Computed values

Crystal & Symmetry & System & Method & Remark & Result & observed \\
\hline
monoclinic TlGa2(BO3)3 & No. 15 & - & r²SCAN+rVV10 & - & mass per unit volume 6.11 g/cm^3; energy above the lowest-energy combination of other phases 25 meV/atom; E_coh 5.66 eV/atom & - \\
orthorhombic lanthanum tantalate & No. 60 & - & DFT-r2SCAN & - & magnetic moment 0.00 μB per atom & - \\
tetragonal Pt8Al (301) & No. 139 & - & DFT-r2SCAN & on (301), with the saddle 0.32 eV below the gas & dissociative adsorption barrier of gas-phase H2O (r2SCAN) 0.00 eV & - \\
NdVO3 & Pnma & - & DFT-r2SCAN & - & mean atomic volume 11.8 Å³ per atom & NdVO3 (Pm-3m): volume = 11.77 Å³/atom (diffraction) \\
Al16P8I13Br11 & P1 & - & DFT-r2SCAN & - & calculated band gap 2.56 eV & - \\
triclinic La6PtI10 & No. 2 & - & r²SCAN+rVV10 & - & mean atomic volume 39.9 Å³ per atom & - \\
tetragonal Ac3GeS2 & No. 139 & - & DFT-r2SCAN & - & mean atomic volume 30.8 Å³ per atom & - \\
Ca6RhCu5As6 & P-62m & - & DFT-HSE06 & - & ΔH_f -0.91 eV/atom & - \\
Bi8In2RhIrTa4O28 & P1 & - & DFT-HSE06 & - & magnetic moment 0.00 μB per atom & - \\
monoclinic magnesium chromate (110) & No. 12 & spin-paired calculation & r²SCAN+rVV10 & - & surface energy per unit area 0.47 J m⁻² & - \\
rhombohedral KTiO(OH)3 & No. 146 & - & DFT-HSE06 & - & ΔH_f -1.88 eV/atom & - \\
MgScGaO4 & P2/m & - & DFT-r2SCAN & - & mass per unit volume 4.29 g/cm^3; energy above the lowest-energy combination of other phases 27 meV/atom; E_coh 5.82 eV/atom & - \\